PBE+U predicts that O11 Se2 V2 (C2/c, no. 15) has a magnetic moment of 0.0 μB/atom.
PET-OMat-S (machine-learned potential) predicts that PtIrSi2 (Pmn21) (-1% biaxial strain in the (001) plane) has an energy relative to the unstrained cell of 3.540 meV/atom and a mean in-plane stress, positive in tension of -3.813 GPa.
PBE+D3(BJ) predicts that Pt3 Se5 Te1 (Cm, no. 8) has a lattice constant a of 11.77 Å, a lattice constant b of 3.824 Å, a lattice constant c of 8.202 Å, a density of 9.973 g/cm³, a mean distance to the nearest neighbour of 2.544 Å and a β of the conventional cell of 92.06 °.
MACE-MPA-0 (machine-learned potential) predicts that Hf2SnSiO8 (Cmmm) has an energy relative to the Cmm2 order of -13.52 meV/atom.
PBEsol gives GeTeO4 (Cmmm) (at 10 GPa) (remark: doubtful: the gap is so narrow that the bands may be inverted) an electron effective mass of 0.78 m_e.
WC gives As1 Ga6 P5 (C222, no. 21) a volume of 21 Å³/atom.
RPBE predicts that Ag1 F2 Li1 (R-3m, no. 166) has a volume of 14 Å³/atom.
PBEsol predicts that Ag1 Ga1 Se1 Te1 (Cc, no. 9) (-2.4% biaxial strain in the (001) plane) (remark: doubtful: the gap is so narrow that the bands may be inverted) has a hole mass (harmonic mean over directions) of 0.089 m_e.
PBEsol predicts that RuIn2 (Fddd) has a density of states within about 0.2 eV of the Fermi level of 0.128 states/eV per atom, a shear modulus (Hill average) of 54.00 GPa, a Young's modulus (Hill average) of 142.7 GPa, a Poisson's ratio (Hill average) of 0.322, a longitudinal speed of sound in a polycrystal of 4.492 km/s and a transverse speed of sound in a polycrystal of 2.303 km/s.
MS2 predicts that C1 N1 Ti1 W1 (R3m, no. 160) (at 6 GPa) has a computed band gap of 0.0 eV.
MACE-MPA-0 (machine-learned potential) gives Co1 H6 Ti2 Y1 (Amm2, no. 38) (remark: without LO-TO splitting) a highest zone-center phonon of 1492 cm-1.
PBEsol gives Nb3Ir (Pm-3n) (-1.2% biaxial strain in the (001) plane) (remark: doubtful: the k-mesh, or the interpolation on it, may be too coarse) a density of states within about 0.2 eV of the Fermi level of 0.658 states/eV per atom.
WC predicts that B2 ZrRu (Pm-3m) (at 2 GPa) has a density of states within about 0.2 eV of the Fermi level of 0.304 states/eV per atom.
PBEsol predicts that CaCu5-type YCo$_{5}$ (+0.75% biaxial strain in the (0001) plane) has a volume of 13 Å³/atom. As measured, unstrained YCo5 (P6/mmm) has a volume of 14.06 Å³/atom (diffraction).
LDA gives Se6 Si1 W6 Zn1 (P-6, no. 174) a density of states within about 0.4 eV of the Fermi level of 0.324 states/eV per atom.
PBE gives GaAl2N3 (Cm) (-3.6% uniaxial strain along [100], other dimensions held) a computed smallest direct gap of 3.329 eV. In the lab, GaAl2N3 (alloy, P63mc) shows a band gap of 4.87 eV (film, optical transmittance and reflectance).
HSE06@PBE gives tetragonal SrC2 (I4/mmm) (+3% uniaxial strain along [110], other dimensions held) a computed smallest direct gap of 3.775 eV.
MACE-MPA-0 (machine-learned potential) predicts that As1 Ba2 O6 Ta1 (P4/mmm, no. 123) has a formation energy of -2.6 eV/atom.
r²SCAN predicts that Ge5SnN8 (Pm) (remark: doubtful) has a hole mass (harmonic mean over directions) of 5.736 m_e.
MACE-MPA-0 (machine-learned potential) gives Ba2ScNbO6 (Amm2) a formation energy of -3.2 eV/atom.
GLLB-SC predicts that Nb1 O10 Ta3 (Amm2, no. 38) (-3.6% biaxial strain in the (001) plane) (remark: doubtful) has a hole mass (harmonic mean over directions) of 2.031 m_e.
EAM (force field) predicts that Cu1 Mo2 (P-3m1, no. 164) has a bulk modulus of 115 GPa.
PBEsol gives ReMoO6 (P4/mmm) (+1% uniaxial strain along [100]) a volume of 13 Å³/atom.
LDA gives Cd3 Se4 Zn1 (Pc, no. 7) an electron effective mass of 0.04 m_e.
PET-OMat-S (machine-learned potential) gives Ag2 Ni1 Sn1 (Pm, no. 6) (+1.5% biaxial strain in the (001) plane) a volume of 18 Å³/atom.
SCAN gives Cl1 Cs2 F1 (R-3m, no. 166) (remark: doubtful: it includes the strain energy of another functional's geometry) a formation energy of -2.5 eV/atom.
MACE-MPA-0 (machine-learned potential) predicts that Al2Ga2P3As (Pm) has a formation energy of -0.5 eV/atom.
r2SCAN+rVV10 gives Ga4GeTe7 (P-3m1) (on the lattice of Sc4GeTe7) a mean distance to the nearest neighbour of 2.815 Å and a mean distance from the Ga site to its 6 nearest neighbours of 2.916 Å.
RPBE gives Li (Im-3m) an elastic constant C44 of 10.76 GPa and a Poisson's ratio (Hill average) of 0.354. Experiment gives it a C44 of 9.6 GPa (single crystal) and a Poisson's ratio of 0.362 (bcc, 298 K, annealed).
PBE+D3(BJ) gives ZnSnO2 (Imma) an electron effective mass of 0.24 m_e.
Stillinger-Weber (force field) predicts that Zn3SeTe2 (P3m1) has a bulk modulus of 69 GPa.
HSE03 gives GeSi3 (P21/m) (at 1.5 GPa) a computed smallest direct gap of 0.687 eV.